Compound	Space group	System	Functional	Remark	Result	observed
AuTaHf2	P4/mmm	-	PET-MAD-S 1.6 (machine-learned potential)	doubtful: it relaxed to a cell whose proportions differ from the given one's by over 8%	VRH shear modulus G 31.73 GPa; E_VRH 88.21 GPa; C11 148.6 GPa; C12 146.6 GPa; C13 112.1 GPa; C33 166.0 GPa	-
Mg2Cd4ZnSe7	R3m	neutral Mg vacancy (site 1 of 2), 42-atom cell, from the pure elements	DFT-r2SCAN	-	E_form 5.50 eV	-
InPdBa	P-62m	(10-10)-oriented surface, 20.1 Å film	DFT-HSE06	-	E_vac − EF 2.02 eV	-
CuO	P4_2/mmc	vanadium-for-Cu substitution, 1 in 16	DFT-HSE06	-	total spin magnetic moment of the cell 2 μ_B; largest on-site spin moment 1.855 μ_B	-
YbSi3	I4/mmm	neutral interstitial B atom, 64-atom cell	SG4	-	density of states N(E) averaged over approximately EF ± 0.4 eV 0.343 states/eV per atom	-
ReCs2FBr5	I4mm	(100)-oriented surface, 7.5 Å film	DFT-HSE06	not the ground state	mean distance to the closest neighbouring atom 2.589 Å; slab thickness d between the centres of the outermost atoms 6.864 Å; minimum interatomic distance 1.943 Å	-
Sn2Al3RhSc3	P-62m	(10-10)-oriented surface, 6.0 Å film	DFT-HSE06	doubtful: it includes the strain energy of another functional's geometry	surface formation energy 1.19 J m-2	-
Zn2Rh3Zr	P-3m1	neutral Zn on the Zr site, 36-atom cell	DFT-PBEsol	-	density of states N(E) averaged over approximately EF ± 0.4 eV 0.404 states/eV per atom	-
Mg2GeSnN4	I-4	-	DFT-HSE06	-	mean atomic volume 12.7 Å^3/atom	-
ZnCoZr2	P4/mmm	neutral Zn on the Co site, 32-atom cell, from the pure elements	PET-OMat-S (machine-learned potential)	-	E_form 0.21 eV	-
TaTiO4	P2/c	(010)-oriented surface, 5.6 Å film	DFT-HSE06	-	VBM depth below vacuum 5.38 eV	-
Ti3HfC3N	R3m	Bi-for-Hf substitution, 1 in 4	DFT-r2SCAN	-	energy of substitution 8.47 eV	-
Pt3Mn	P6_3/mmc	-	CHGNet 0.3.0 (machine-learned potential)	-	mean atomic volume 15.2 Å^3/atom	Pt3Mn (Pm-3m): volume = 14.83 Å³/atom (diffraction)
VW3Se8	P-6m2	Sb-for-Se substitution (site 3 of 4), 1 in 24	r²SCAN+D3(BJ)	doubtful: it includes the strain energy of another functional's geometry	energy of substitution 2.33 eV	-
AlIrFeNb	F-43m	(110)-oriented surface, 8.6 Å film	DFT-PBEsol	doubtful	density of states N(E) averaged over approximately EF ± 0.2 eV 0.700 states/eV per atom; DOS spin polarization near EF 1.42 %; largest on-site spin moment 1.379 μ_B	-
MoCu	P4/mmm	Nb substituting for Mo, 1 in 16	mBEEF	doubtful: it includes the strain energy of another functional's geometry	energy of substitution -0.32 eV	-
Ca4Mg3	R-3	neutral Ca vacancy (next to 2 Ca and 6 Mg), 28-atom cell, Ca-rich	MS2	doubtful: it includes the strain energy of another functional's geometry	E_form 0.84 eV	-
rutile SnO2	P4_2/mnm	Be-for-Sn substitution, 1 in 16	DFT-PBEsol	-	energy of substitution 3.93 eV	-
IrRhAl2	Fm-3m	(110) surface, 4.2 Å film	sX-LDA	doubtful: it includes the strain energy of another functional's geometry	surface formation energy 2.35 J m-2	-
Al3CuY3Si2	P31m	Cd-for-Al substitution, 1 in 9	HSE12s	-	density of states N(E) averaged over approximately EF ± 0.4 eV 0.350 states/eV per atom	-
V2TaN	C2/m	(001)-oriented surface, 8.4 Å film	AM05	-	density of states N(E) averaged over approximately EF ± 0.2 eV 0.801 states/eV per atom; DOS spin polarization near EF -8.41 %; largest on-site spin moment 1.583 μ_B	-
Ga2Sn2Bi	I4/mmm	-	DFT-r2SCAN	-	density of states N(E) averaged over approximately EF ± 0.4 eV 0.521 states/eV per atom	-
Mo15Nb	Pm-3m	neutral Mo vacancy (site 2 of 4), 32-atom cell, Mo-rich	DFT-r2SCAN	-	E_form 3.30 eV	-
Mo3TiSe5Te3	P1	neutral Mo vacancy (site 1 of 3), 24-atom cell, from the pure elements	r²SCAN+rVV10	-	E_form 4.39 eV	-
Ti	C2/m	Hf substituting for Ti (site 1 of 2), 1 in 36	r²SCAN+SOC	doubtful: it includes the strain energy of another functional's geometry	energy of substitution 0.15 eV	-
CaMgAu2	R-3m	-	DFT-HSE06	-	density of states N(E) averaged over approximately EF ± 0.2 eV 0.389 states/eV per atom; mean magnitude of the group velocity on the Fermi surface 9.030 10⁵ m/s	-
Mg4CaSrO6	C2/m	-	DFT-PBEsol	-	vt (polycrystal) 4.280 km/s; θD^el 622.7 K	-
InTa3	P4/mmm	(110)-oriented surface, 12.1 Å film	DFT-HSE06	-	calculated energy gap 0.00 eV	-
Ni6PtGe	P-6m2	neutral Pt on the Ni site (site 2 of 2), 24-atom cell	DFT-PBEsol	-	average outward displacement of the defect's nearest neighbors 0.049 Å; largest atomic shift in the host crystal 0.079 Å	-
BiInAg	Immm	(001)-oriented surface, 5.9 Å film	r²SCAN+SOC	doubtful	E_vac − EF 4.14 eV	-
GaZr4C2	Cmcm	neutral Ga vacancy, 42-atom cell, from the pure elements	DFT-r2SCAN	-	E_form 2.84 eV	-
MnY2AsO8	I-4m2	-	DFT-HSE06	-	largest on-site spin moment 1.616 μ_B	-